PBEsol+DMFT run on α-FeSi2, (101) slab, 4.8 Å film finished: calculated energy gap = 0.00 eV; vs experiment: bulk FeSi2 (Cmce): band gap = 0.87 eV (direct, optical absorption)
HSE12 run on FeCo5Pd2 (P3m1), (11-20) slab, 5.1 Å film finished: calculated energy gap = 0.00 eV
r2SCAN+D3(BJ) run on 4H-AgI (P6_3mc), atomically thin sheet, 3 layers finished: calculated energy gap = 2.11 eV; vs experiment: bulk AgI (wurtzite, P63mc): band gap = 2.8 eV (300 K)
HSEsol run on Cu2CdSnTe4 (Fmm2) finished: calculated energy gap = 0.59 eV
HSE run on Sr2Ir (Fm-3m) finished: calculated energy gap = 0.00 eV
HISS run on Zr4NiCu (I422), (100) slab, 6.5 Å film finished: calculated energy gap = 0.00 eV
optB88-vdW run on MgIn2Ga (I-4m2), (110) slab, 6.6 Å film finished: calculated energy gap = 0.00 eV
r²SCAN run on AgTl2VCl6, thin film exposing the (10-10) face, about 12 Å thick (on the ordered crystal's own axes), with Br for the outermost Cl finished: calculated energy gap = 0.67 eV
MS1 run on Ga4Al2N3As2P (R3) finished: calculated energy gap = 0.00 eV
DD-RSH-CAM run on BaHfSn2O7 (C2) finished: calculated energy gap = 5.44 eV
HSEsol run on V4N2PAs (P-6m2) finished: calculated energy gap = 0.00 eV
HSEsol+SOC run on HBiSe2O6 (Cc), atomically thin sheet, 1 layer finished: calculated energy gap = 4.27 eV
HSEsol run on HfZrNbS6 (P312), sheet, 1 layer finished: calculated energy gap = 0.00 eV
DFT-LDA run on Bi5SbTe2S7 (Cm) finished: calculated energy gap = 0.30 eV
HSE06+D3(BJ) run on Cu2ZrSe3 (P2_1/m) finished: calculated energy gap = 1.05 eV
GGA-PBEsol run on TiCoNiZn (F-43m), (110) slab, 6.1 Å film finished: calculated energy gap = 0.00 eV
HSE run on Sc2NiAl, thin film exposing the (110) face, about 9 Å thick finished: calculated energy gap = 0.00 eV
HSEsol run on LaGa3Al (I4mm), (100) slab, 6.7 Å film finished: calculated energy gap = 0.00 eV
SCAN+rVV10 run on TaP2 (P-1) finished: calculated energy gap = 0.00 eV
mBEEF run on Ti4Ta2CoNi (P4/mmm) finished: calculated energy gap = 0.00 eV
GGA-PBEsol run on RuIr (Pmma), (001) slab, 9.4 Å film finished: calculated energy gap = 0.00 eV
HISS run on OsO2Cl2 (I4/mmm) finished: calculated energy gap = 0.00 eV
HSE run on Ir2Rh (I41/amd) finished: calculated energy gap = 0.00 eV
HISS+SOC run on Sb2SSeI2 (Pm), atomically thin sheet, 2 layers finished: calculated energy gap = 1.52 eV
PBEsol+DMFT run on Sc5Fe (C2/m), (100) slab, 15.3 Å film finished: calculated energy gap = 0.00 eV
r2SCAN+D3(BJ)-ATM+SOC run on TiNbRu2 (P4/mmm) finished: calculated energy gap = 0.00 eV
HSE06+D3(BJ) run on USbAsO6 (Cm) finished: calculated energy gap = 2.86 eV
HSE run on BaRh2GaAs (I4mm) finished: calculated energy gap = 0.00 eV
DFT-LDA run on cubic Pu3Ga (remark: not the ground state) finished: calculated energy gap = 0.00 eV
HSE run on Sc4SiTe3 (I4/mmm), (100) surface, 5.7 Å film finished: calculated energy gap = 0.00 eV
WC run on tetragonal CsAgCl2, (100) slab, 12.4 Å film finished: calculated energy gap = 2.14 eV; vs experiment: bulk CsAgCl2 (Cmcm): optical gap = 4.17 eV (powder, UV-vis spectrum)
TASK run on In2AlAs2Sb (Cm), (010) slab, 8.6 Å film finished: calculated energy gap = 1.89 eV